DFT results

r²SCAN predicts that orthorhombic SrPd₂In (No. 51) has an intraband plasma frequency of 4.50 eV, an RMS Fermi velocity of 6.70 ×10⁵ m/s, a resistivity–mean free path product (ρλ) of 17.2 ×10⁻¹⁶ Ω m², a minimum unscreened plasma frequency of 4.11 eV, a maximum Drude plasma frequency of 4.71 eV and a ρλ along the most favorable axis of 15.7 ×10⁻¹⁶ Ω m². HSE gives monoclinic Tl₂VBr₄Cl₂ (No. 12) a computed Eg (direct) of 1.87 eV and a computed Eg (with SOC) of 1.73 eV. r²SCAN predicts that ZrCuGeSb (P4/nmm) has a mean Zr Bader volume of 15.0 Å3, a mean Cu Bader volume of 13.8 Å3, a mean Ge Bader volume of 20.7 Å3 and a mean Sb Bader volume of 25.6 Å3. r²SCAN predicts that Fr2ReF7 (C2/c) has a mean atomic volume of 19.5 Å^3/atom. r²SCAN predicts that Ba3Y2MoO9 (Immm) has an electron density-of-states effective mass of 3.1 m_e, a NC (300 K) of 1.3e+20 cm⁻³, an energy difference between the first and second conduction bands of 0.05 eV, an effective mass (holes) of 0.82 m_e, a mdh* of 5.4 m_e and a 300 K effective density of valence-band states NV of 3.1e+20 cm⁻³. r²SCAN gives tetragonal La₂Pd₂Pt₄Si (No. 139) an ε1 at 633 nm of -2.2 and an ε″(633 nm) of 18. Measurements on EuBO3 (P-1) find a volume of 11.64 Å³/atom (diffraction). r²SCAN predicts that ν-EuBO₃ has a mean atomic volume of 11.8 Å^3/atom. r²SCAN gives orthorhombic Bi₂SiO₅ (No. 62) a splitting of the top two valence bands of 0.00 eV.